According to hybrid DFT (HSE06), C at the O position in O12 S3 Sn2 (P-1) (crystallographic site 2i, (x, y, z) = (0.31, 0.77, 0.03)) has a charge-state transition level (−2/0) referenced to the VBM of 2.50 eV and a charge-state transition level (−2/0) under the CBM of 2.12 eV. According to r²SCAN with HSE06 band edges, Al at the Ti position in baddeleyite TiO2 has an emission FWHM at room temperature for electron capture in charge state 0 of 0.55 eV. At the r²SCAN with HSE06 band edges level, F at the O position in Bi2 O9 Sr4 (P21/c) (Wyckoff 4e, x = 0.09, y = 0.21, z = 0.55, equilibrated with the competing phases the compound would decompose into) shows a formation energy with the Fermi level at midgap of -0.20 eV. At the DFT (r2SCAN) level, a single phosphorus impurity atom in Al9 Mn3 Si1 (P63/mmc) (remark: it replaces Si; with a chemical potential of -0.37 eV for the replaced atom) shows a solution energy E_sol (elemental solute reference) of -0.17 eV. At the r²SCAN with HSE06 band edges level, C at the O position in F1 O1 Y1 (P21/c) (remark: further charges may be stable) shows a charge-state transition level (+2/+4) referenced to the VBM of 2.35 eV, a charge-state transition level (+2/+4) under the CBM of 4.31 eV, a charge-state transition level (+1/+2) referenced to the VBM of 2.78 eV, a charge-state transition level (+1/+2) under the CBM of 3.88 eV, a charge-state transition level (0/+1) referenced to the VBM of 3.06 eV and a donor ionization energy (0/+1) of 3.60 eV. At the hybrid DFT (HSE06) level, the O vacancy next to C at the Al position in sapphire (Al2O3) (remark: a lower state of C_Al–v_O(+4) may be missing; C_Al–v_O(+4) may not be converged; C_Al–v_O can rearrange into a lower defect) shows a spin magnetic moment in the +4 charge state of 1 Bohr magnetons. According to hybrid DFT (HSE06), the (011) surface of Cs2Na3TlO4 (P21/c) (ending in O over Na, from the bulk band edges) has an ionization energy of 3.97 eV. According to r²SCAN+rVV10, the (001) surface of Rb2Se5 (P212121) (ending in Rb over Se) has an outward relaxation of surface Rb atoms relative to the slab center of -0.13 Å. At the r²SCAN+rVV10 level, F3 O1 V1(0 1 0) surface (P21/c) (outermost layer O, subsurface F and F) shows an E_surf of 0.21 J m-2. At the r²SCAN with HSE06 band edges level, La at the Ca position in cuspidine (Ca4Si2O7F2) (4e site at (0.03, 0.08, 0.32), most favorable growth conditions for the defect) (remark: further charges may be stable) shows a defect formation energy ΔHD,q (q = +1, EF = EV) of -4.15 eV and a defect formation energy ΔHD,q (q = -1, EF = EV) of 7.51 eV. At the PBE0 level, the O vacancy next to N at the O position in rocksalt MgO shows a charge-state transition level (+1/+2) referenced to the VBM of 1.90 eV, a charge-state transition level (0/+1) referenced to the VBM of 3.53 eV and an acceptor ionization energy (−1/0) of 4.70 eV. At the r²SCAN+rVV10 with HSE06 band edges level, N at the Se position in rocksalt PbSe (growth conditions most conducive to defect formation) shows a defect formation energy ΔHD,q (q = +1, EF = EV) of 4.08 eV, a defect formation energy ΔHD,q (q = 0, EF = EV) of 3.32 eV and a defect formation energy ΔHD,q (q = -1, EF = EV) of 3.32 eV. According to r²SCAN with HSE06 band edges, the La vacancy in tetragonal LaOF has a number of unpaired electrons per defect of charge +1 of 0.00, a number of unpaired electrons per defect of charge 0 of 1, a number of unpaired electrons per defect of charge -1 of 0.00, a number of unpaired electrons per defect of charge -2 of 1 and a number of unpaired electrons per defect of charge -3 of 0.00. As measured, F3 Ir1 (R-3c) has a formation enthalpy of -1013 kJ/mol for Ir2F6 (0 K). At the DFT (r2SCAN) level, F3 Ir1 (R-3c) shows an E_hull of 0.0 meV per atom, a cohesive energy of the solid of 3.97 eV per atom, a crystallographic density Dx of 8.56 g/cm3 and a formation energy with SOC of -1.560 eV per atom. According to r²SCAN+rVV10, Cu3 Se1 Ta1 Te3(11-20) surface (R3m) (outermost layer Te, subsurface a half-occupied layer of Cu and CuTaTeSe) has an E_surf of 0.72 J m-2. According to DFT (r2SCAN), Ni diffusing interstitially in 3C-SiC (neutral charge state) (remark: this method missed its lab check) has a migration energy Em for 3D transport of 2.40 eV.